Computed values

palladium tetrafluoride in Fdd2 (+2.4% (001) biaxial strain, out-of-plane dimension fixed) was studied in HISS, where its computed smallest direct gap equals 3.925 eV. As measured, unstrained AuKSe2 (P4/mbm) has a volume of 27.16 Å³/atom (diffraction). AuKSe2 in P4/mbm ((100) in-plane biaxial strain of -2%) was studied in DFT (PBEsol), where its volume equals 26 Å³/atom. Ba2O6ScTa in P4/mmm was studied in DFT (PBEsol), where its elastic constant C33 equals 332.9 GPa, its elastic constant C44 equals 95.82 GPa, its Poisson's ratio (Hill average) equals 0.240, its longitudinal speed of sound in a polycrystal equals 6.397 km/s, its transverse speed of sound in a polycrystal equals 3.741 km/s and its elastic Debye temperature equals 514.7 K. scheelite-type lutetium orthovanadate ((110) in-plane biaxial strain of -1.2%) was studied in SevenNet-0 (machine-learned potential), where its energy relative to the unstrained cell equals 2.061 meV/atom and its mean in-plane stress, positive in tension equals -2.350 GPa. Within DFT (PBEsol), CdMgS3Zn in P1 is found to have a transverse speed of sound in a polycrystal of 2.421 km/s and an elastic Debye temperature of 289.0 K. Hg3SeTe2 in P3m1 was studied in vdW-DF-cx, where its computed band gap equals 0.0 eV. AlBGaP3 in P3m1 ((0001) in-plane biaxial strain of -0.75%) was studied in GW (G₀W₀@HSE06), where its computed smallest direct gap equals 2.316 eV. S2SeTeW2 in P1 was studied in HSE06+D3(BJ), where its mean electron effective mass equals 0.41 m_e. Within r2SCAN meta-GGA, AuInTi in P63/mmc (remark: doubtful: a missing or small moment may come from starting with too little spin, or none) is found to have a phonon-limited resistivity at 300 K of 50 μΩ cm. Within r2SCAN meta-GGA, Nb3Pd in Cmmm is found to have a density of states within about 0.2 eV of the Fermi level of 0.803 states/eV per atom, a mean Fermi velocity of 4.781 10⁵ m/s, a Drude plasma energy (mean over directions) of 6.047 eV and a resistivity times mean free path, ρλ (mean over directions) of 7.970 10⁻¹⁶ Ω m². Within r²SCAN+D3(BJ)-ATM, Cu5Ge in R32 (+2.4% biaxial strain in the (0001) plane, other dimensions held) is found to have a density of states within about 0.2 eV of the Fermi level of 0.294 states/eV per atom, an energy relative to the unstrained cell of 14.41 meV/atom and a mean in-plane stress, positive in tension of 7.536 GPa. Within r2SCAN meta-GGA, Hf3MnP4 in P3m1 is found to have a volume of 16 Å³/atom. Within r2SCAN meta-GGA, Cd3Ga2 in P-3m1 is found to have a lowest optical phonon at the zone centre (negative if imaginary) of 55.70 cm⁻¹. MgSc2HfO6 in R3 was studied in r2SCAN meta-GGA (remark: doubtful: two programs disagree under PBEsol), where its hole mass (harmonic mean over directions) equals 5.621 m_e. Ba2NaSr in F-43m was studied in DFT (PBEsol) (remark: without LO-TO splitting), where its highest zone-center phonon frequency equals 105 cm-1. Mg2Pb3S5 in R-3m was studied in r2SCAN meta-GGA, where its hole mass (harmonic mean over directions) equals 0.257 m_e. Zr3AgZn2 in P4/mmm was studied in OFR2 (remark: doubtful: it includes the strain energy of another functional's geometry), where its formation energy equals -0.2 eV/atom. scandium oxysulfide in P-3m1 was studied in DFT (PBEsol), where its lowest optical phonon at the zone centre (negative if imaginary) equals 195.1 cm⁻¹. GaMg2SrZn in I4mm was studied in DFT-LDA, where its density of states within about 0.2 eV of the Fermi level equals 0.663 states/eV per atom. Within PET-OMat-S (machine-learned potential), Ag2RuZr in P4/mmm is found to have a formation energy of -0.1 eV/atom. AlAuHf in F-43m was studied in DFT-LDA, where its formation energy equals -0.6 eV/atom. MnRuAuAl in F-43m was studied in HSE06 hybrid DFT, where its computed band gap equals 0.0 eV. Within HSE06 hybrid DFT, Rb3TeH in Pm-3m is found to have a computed smallest direct gap of 3.457 eV. Within SOGGA, Cu2Pd in C2/m (+2.4% strain applied along the [100] axis) is found to have a volume of 12 Å³/atom.